HSE06+D3 run on As2OS2 (P21/c) finished: calculated smallest direct band-gap energy Eg,dir = 3.34 eV, calculated band gap in the presence of spin-orbit coupling = 3.25 eV, D_calc = 3.29 g/cm³, formation energy ΔEcp relative to the most competing phases = 123 meV/atom
HSE06+D3 run on hexagonal CaIn2P2 (P-6m2, no. 187) finished: calculated smallest direct band-gap energy Eg,dir = 1.34 eV, calculated band gap in the presence of spin-orbit coupling = 0.81 eV, D_calc = 4.62 g/cm³, formation energy ΔEcp relative to the most competing phases = 69 meV/atom
HSE06 run on orthorhombic Y3GaO6 (Cmc21, no. 36) finished: calculated smallest direct band-gap energy Eg,dir = 5.57 eV, calculated band gap in the presence of spin-orbit coupling = 5.45 eV [measured: band gap = 5.49 eV (powder, UV-visible absorption)]
HSE06+D3 run on triclinic (C3AsN3F8)3(C3AsN3IF7) (P1, no. 1) finished: calculated smallest direct band-gap energy Eg,dir = 4.22 eV, calculated band gap in the presence of spin-orbit coupling = 4.00 eV, D_calc = 2.57 g/cm³, formation energy ΔEcp relative to the most competing phases = 150 meV/atom
HSE06 run on Ca3AsN (Pnma) finished: calculated smallest direct band-gap energy Eg,dir = 1.68 eV
HSE06 run on trigonal Zn2PCl (P-3m1, no. 164) finished: calculated smallest direct band-gap energy Eg,dir = 0.20 eV, D_calc = 3.50 g/cm³, formation energy ΔEcp relative to the most competing phases = 95 meV/atom
HSE06 run on orthorhombic Ba3AlO3NH2 (Cmce, no. 64) finished: calculated smallest direct band-gap energy Eg,dir = 4.45 eV
HSE06 run on rhombohedral Rb3BiSe3 (R3m, no. 160) finished: calculated smallest direct band-gap energy Eg,dir = 2.25 eV, calculated band gap in the presence of spin-orbit coupling = 2.09 eV
r²SCANh run on monoclinic Na2BaSr6Si2S7 (P21/m, no. 11) finished: calculated smallest direct band-gap energy Eg,dir = 2.37 eV, calculated band gap in the presence of spin-orbit coupling = 2.37 eV, D_calc = 3.32 g/cm³, formation energy ΔEcp relative to the most competing phases = 40 meV/atom
HSE06 run on trigonal Ca9Sc2O12 (P-3m1, no. 164) finished: calculated smallest direct band-gap energy Eg,dir = 5.45 eV, D_calc = 3.35 g/cm³, formation energy ΔEcp relative to the most competing phases = 24 meV/atom
HSE06 run on cubic Li3GaF6 (Ia-3, no. 206) finished: calculated smallest direct band-gap energy Eg,dir = 9.17 eV
HSE06 run on NaLi3WO5 (P-1) finished: calculated smallest direct band-gap energy Eg,dir = 5.12 eV
HSE06 run on K3Na3LiAl3Ge2O12 (P1) finished: calculated smallest direct band-gap energy Eg,dir = 4.72 eV, calculated band gap in the presence of spin-orbit coupling = 4.70 eV
HSE06 run on La4Ga2AsN5 (C2/c) finished: calculated smallest direct band-gap energy Eg,dir = 1.96 eV, calculated band gap in the presence of spin-orbit coupling = 1.49 eV
HSE06 run on monoclinic SrIn2I8 (C2/m, no. 12) finished: calculated smallest direct band-gap energy Eg,dir = 2.58 eV
r²SCAN+U run on orthorhombic MoSi2O7 (Ima2, no. 46) finished: calculated smallest direct band-gap energy Eg,dir = 3.69 eV, calculated band gap in the presence of spin-orbit coupling = 3.57 eV
HSE06 run on rhombohedral Mn3In2Cl8 (R-3m, no. 166) finished: calculated smallest direct band-gap energy Eg,dir = 3.87 eV
r²SCANh run on Y11AuGa20O48 (C2) finished: calculated smallest direct band-gap energy Eg,dir = 2.90 eV, D_calc = 5.98 g/cm³, formation energy ΔEcp relative to the most competing phases = 25 meV/atom
HSE06 run on CaHf2SnS6 (P21/m) finished: calculated smallest direct band-gap energy Eg,dir = 1.63 eV
r²SCANh run on orthorhombic LuMgAlSe4 (Imma, no. 74) finished: calculated smallest direct band-gap energy Eg,dir = 1.63 eV, calculated band gap in the presence of spin-orbit coupling = 1.50 eV, D_calc = 5.32 g/cm³, formation energy ΔEcp relative to the most competing phases = 57 meV/atom
HSE06 run on InGa3Te4 (P3m1) finished: calculated smallest direct band-gap energy Eg,dir = 1.24 eV, calculated band gap in the presence of spin-orbit coupling = 0.78 eV
HSE06 run on LiSn2O3(OH)3 (Cm) finished: calculated smallest direct band-gap energy Eg,dir = 4.95 eV
HSE06 run on rhombohedral Ba2SnB6O12 (R-3, no. 148) finished: calculated smallest direct band-gap energy Eg,dir = 4.63 eV, calculated band gap in the presence of spin-orbit coupling = 4.45 eV
HSE06 run on tetragonal La2HgO2Te2 (P42/nmc, no. 137) finished: calculated smallest direct band-gap energy Eg,dir = 2.13 eV, calculated band gap in the presence of spin-orbit coupling = 1.22 eV, D_calc = 7.25 g/cm³, formation energy ΔEcp relative to the most competing phases = 47 meV/atom